Crystal	Space group	Case	Theory	Remark	Result	experimental value
Na2Au (101) surface	I4/mcm	11.2 Å slab	PET-MAD-S 1.6 (machine-learned potential)	-	surface energy 0.4 J/m2	-
Ga2AlP2As	P3m1	-	HSE06@PBE	-	theoretical widest gap near the Fermi level 1.906 eV; theoretical gap between filled and empty levels 1.906 eV	-
PtNiAl2	I4/mmm	-	DFT-PBEsol	-	formation energy -0.8 eV/atom	-
PdSeS	Pca2_1	-	DFT (LDA)	doubtful: it includes the strain energy of another functional's geometry	formation energy -0.3 eV/atom	-
ReMoSbS2	Pm	-	MACE-MPA-0 (machine-learned potential)	-	formation energy -0.4 eV/atom	-
ZnSiN2	R3m	(11-20) surface, 6.2 Å film	DFT-PBE	-	theoretical band gap 1.4 eV	-
Re7B3	P6_3mc	neutral v_Re defect (site 1 of 3), 40-atom simulation cell	DFT-PBE	-	density of states within about 0.4 eV of the Fermi level 0.511 states/eV per atom	-
GeSiO4 (110) surface	C222_1	10.2 Å slab	DFT-HSE06	doubtful: a label or description may not fit the structure that was computed	theoretical smallest direct gap 5.780 eV	-
CdGeSe3	R3m	-	rVV10	without LO-TO splitting	highest zone-center phonon 198 cm-1	-
In2GaAlSb2As2	Pmm2	-	DFT (LDA)	-	bulk modulus 57 GPa	-
RbSrCl3	P4/mbm	-	DFT-PBE	-	formation energy -2.3 eV/atom	-
hexagonal WO3 (11-20) surface	P6/mmm	12.4 Å slab	AM05	doubtful: it includes the strain energy of another functional's geometry	surface energy 1.1 J/m2	-
PdNi3	Pmmm	-	SevenNet-0 (machine-learned potential)	-	volume 12 Å³/atom	-
NbPS	Immm	(001) surface, 6.0 Å film	r²SCAN+rVV10	doubtful: it includes the strain energy of another functional's geometry	surface energy 1.7 J/m2	-
Hf3NbC4	R-3m	neutral Nb_Hf defect (site 1 of 2), 32-atom simulation cell	DFT-PBE	-	density of states within about 0.4 eV of the Fermi level 0.241 states/eV per atom	-
HfZrO4	P21	(100) surface, 10.1 Å film	DFT-PBEsol	-	mean distance to the nearest neighbour 2.035 Å; distance between the film's outermost nuclei 9.262 Å; shortest distance between two atoms 1.939 Å	-
GeSi5 (100) surface	Imm2	film thickness: 7.7 Å, termination: H	DFT-PBE	doubtful: it includes the strain energy of another functional's geometry	surface energy relative to the bulk and H2 molecules 0.166 J/m²	-
Si3Ge2Sn	Imm2	-	DFT-PBEsol	without LO-TO splitting	highest zone-center phonon 452 cm-1	-
hexagonal MnNiGe (11-20) surface	-	6.1 Å slab	DFT (LDA)	doubtful: it includes the strain energy of another functional's geometry	surface energy 2.0 J/m2	-
Cd2SiGeAs4	I-4	-	HSE06@PBE	-	theoretical band gap 0.9 eV	-
TaNb3AsP3	Cm	-	DFT-PBEsol	-	formation energy -1.0 eV/atom	-
Al6P3As2Sb (100) surface	C2	18.0 Å slab	DFT-PBE	-	electron affinity 4.5 eV	-
L12 ZrIr3 (111) surface	-	13.8 Å slab	PET-OMat-S (machine-learned potential)	-	surface energy 2.1 J/m2	-
InGaN2	Cm	-	r²SCAN+D3(BJ)-ATM	-	theoretical band gap 0.8 eV	In0.5Ga0.5N (alloy, wurtzite, P63mc): band gap = 1.75 eV (film, 295 K, optical absorption)
HfNbS4	P2/m	-	PBE+D3(BJ)	-	volume 20 Å³/atom	-
MgZn4O5	R-3m	neutral v_O defect (site 1 of 3), 40-atom supercell, referenced to the pure elements	optB88-vdW	doubtful: it includes the strain energy of another functional's geometry	formation energy 5.9 eV	-
GaS	P-6m2	nanosheet, 4-layer stack	r²SCAN+D3(BJ)	-	electron effective mass 0.48 m_e	-
PdTe2	P-3m1	neutral H_i defect, 27-atom simulation cell	DFT-PBE	-	density of states within about 0.4 eV of the Fermi level 0.438 states/eV per atom	-
InGaPSb (11-20) surface	P3m1	6.3 Å slab	DFT-PBEsol	-	theoretical smallest direct gap 1.042 eV	-
SrCaCu2Sb2	P-3m1	(11-20) surface, 9.0 Å film	DFT-PBE	-	electron affinity 3.0 eV	-
CsBa2	P6_3/mmc	-	MACE-MPA-0 (machine-learned potential)	-	formation energy 0.2 eV/atom	-
tetragonal WSi2 (110) surface	-	6.9 Å slab	DFT-PBE	-	surface energy 2.3 J/m2	-